Computed values

compound & space group & case & functional & remark & result & observed \\
\hline
alpha-FeSi$_2$ & - & Pt dopant on a Si site, 25% Pt-doped & WC & - & density of states within about 0.4 eV of the Fermi level 0.797 states/eV per atom & - \\
Ag$_2$SeSiTe$_2$ & No. 36 & (010) facet, 3.7 Å thick film & hybrid DFT (HSE06) & - & electron affinity 3.43 eV & - \\
fergusonite LaNbO4 & C2/c & Sc substituting for La, 25% Sc & HISS+SOC & - & theoretical widest gap near the Fermi level 5.976 eV; theoretical gap between filled and empty levels 5.976 eV & undoped LaNbO4 (monoclinic fergusonite, C2/c): band gap = 4.35 eV (powder, UV-vis diffuse reflectance) \\
Al$_7$Cu$_3$Ru$_4$ & No. 123 & - & rev-vdW-DF2 & - & density of states within about 0.4 eV of the Fermi level 0.358 states/eV per atom & - \\
Fe$_2$SnU$_2$ & No. 127 & (100) facet, 10.8 Å thick film & hybrid DFT (HSE06) & - & density of states within about 0.2 eV of the Fermi level 0.715 states/eV per atom & - \\
In$_3$Te$_4$ & No. 166 & Sb dopant on an In site (site 1 of 2), site fraction 1/12 & optPBE-vdW & - & substitution energy 0.56 eV & - \\
Co$_2$Mn$_4$SiSn & No. 115 & - & DFT (PBEsol) & doubtful & volume 11.8 Å³ per atom & - \\
Pd$_{10}$TaV & No. 12 & - & DFT (r2SCAN) & - & formation energy -0.33 eV per atom & - \\
Ir3Ge & I4/mcm & (101) surface, 8.8 Å film & optB86b-vdW & doubtful: it includes the strain energy of another functional's geometry & surface energy 2.27 J/m² & - \\
CoNi$_6$Pt$_5$ & No. 71 & (001) facet, 5.6 Å thick film & DFT (PBEsol) & - & surface energy 2.35 J/m² & - \\
IrNiTaZn & No. 119 & (100) facet, 5.8 Å thick film & DFT (PBEsol) & - & work function 4.71 eV & - \\
Ba$_3$FeO$_6$Sb$_2$ & No. 164 & - & hybrid DFT (HSE06) & not the ground state & theoretical band gap 0.00 eV & - \\
Mo$_4$S$_5$Se$_2$Te & - & neutral Te-on-Se antisite defect (site 2 of 2) in a sheet, 36 atoms/cell & DFT-LDA & doubtful & electron affinity 4.03 eV & - \\
CoNb$_4$Rh$_3$ & No. 42 & - & r²SCAN+rVV10 & doubtful: the cell and its end members may not have kept one structure & energy of mixing from NbRh and NbCo in the Pmma structure 26.25 meV/atom & - \\
LiN$_2$U & No. 141 & - & DFT (PBEsol) & - & density of states within about 0.4 eV of the Fermi level 0.927 states/eV per atom; spin polarisation near the Fermi level 66.00 %; largest spin moment on one atom 0.797 μB & - \\
Mo$_2$NbS$_8$Ti & No. 44 & neutral Mo-site vacancy, 24 atoms/cell & DFT (r2SCAN) & doubtful: the cell, or its vacuum, may be too small for this result & density of states within about 0.4 eV of the Fermi level 0.349 states/eV per atom; spin polarisation near the Fermi level 10.68 %; net spin moment of the cell 2.555 μB & - \\
Mo$_2$NbS$_{10}$Ti$_2$ & No. 8 & neutral Ti-site vacancy (site 2 of 2), 30-atom cell, chemical potentials of the pure elements & r²SCAN+D3(BJ) & doubtful: the cell, or its vacuum, may be too small for this result & formation energy 6.04 eV & - \\
MnTe$_6$Ti$_2$ & - & As dopant on a Te site (next to 2 Mn and 1 Ti) in a sheet, site fraction 1/18 & hybrid DFT (HSE06) & - & work function 5.09 eV & - \\
V-phase AlSc$_2$Si$_2$ & - & (100) facet, 19.6 Å thick film & DFT (r2SCAN) & - & mean distance to the nearest neighbour 2.549 Å; distance between the film's outermost nuclei 18.47 Å; shortest distance between two atoms 2.343 Å & - \\
PdRhSe$_3$ & No. 148 & (10-10) facet, 7.3 Å thick film & hybrid DFT (HSE06) & - & work function 5.29 eV & - \\
C$_2$FeSc & No. 129 & (100) facet, 5.0 Å thick film & DFT (PBEsol) & - & magnetic moment 0.42 μB per atom & - \\
CuPt$_9$Sn$_2$ & No. 123 & Ir dopant on a Pt site (site 4 of 4), site fraction 1/18 & hybrid DFT (HSE06) & - & density of states within about 0.4 eV of the Fermi level 0.524 states/eV per atom & - \\
CsK$_2$Li$_3$O$_{12}$Se$_3$ & No. 44 & - & SCAN+rVV10 & doubtful: it includes the strain energy of another functional's geometry & energy of mixing from CsLiSeO4 and KLiSeO4 in the F-43m structure -3.880 meV/atom & - \\
anti-K2NiF4-type Bi$_2$Ca$_4$O & - & - & DFT (PBEsol) & - & electron effective mass 0.20 electron masses & - \\
NbO$_8$ScTaY & No. 3 & - & DFT-LDA & - & theoretical band gap 3.64 eV & - \\
Ba$_2$F$_6$Mg & - & (100) film, thickness t ≈ 8 Å (ordered-cell indices), Br substitution at the outermost F sites & DFT (r2SCAN) & - & electron affinity 1.76 eV & - \\
Ru$_4$Ti$_5$Zn & No. 123 & (110) facet, 8.6 Å thick film & DFT (PBEsol) & - & density of states within about 0.2 eV of the Fermi level 0.810 states/eV per atom & - \\
Ga$_3$Mn$_2$Ti & - & (100) film, ~8 Å slab cut parallel to {110} of the tetragonal parent structure, with Sn occupying the outermost Ga sites & DFT (r2SCAN) & doubtful & magnetic moment 0.98 μB per atom & - \\
In3GaAs4 & P3m1 & neutral Ga-on-In antisite (site 2 of 3), 32-atom cell & hybrid DFT (HSE06) & - & theoretical widest gap near the Fermi level 0.314 eV; theoretical gap between filled and empty levels 0.314 eV & undoped In3GaAs4 (alloy, F-43m): band gap = 0.57 eV (13 K, photoluminescence) \\
Zr3C & - & (11-20) film, about 8 Å thick, with Ta for the outermost Zr & vdW-DF3-opt2 & - & work function 3.80 eV & - \\
Ga$_2$OSc$_6$ & No. 225 & neutral O-site vacancy, 36-atom cell, chemical potentials of the pure elements & DFT (r2SCAN) & - & formation energy 6.55 eV & - \\
wolframite-type MgMoO$_4$ & No. 13 & (001) facet, 4.9 Å thick film & HISS & - & theoretical smallest direct gap 6.177 eV & MgMoO4 (C2/m): optical gap = 4.97 eV (the energy at which the edge's Urbach tails converge, from 100 to 500 K, by optical absorption, on a single crystal) \\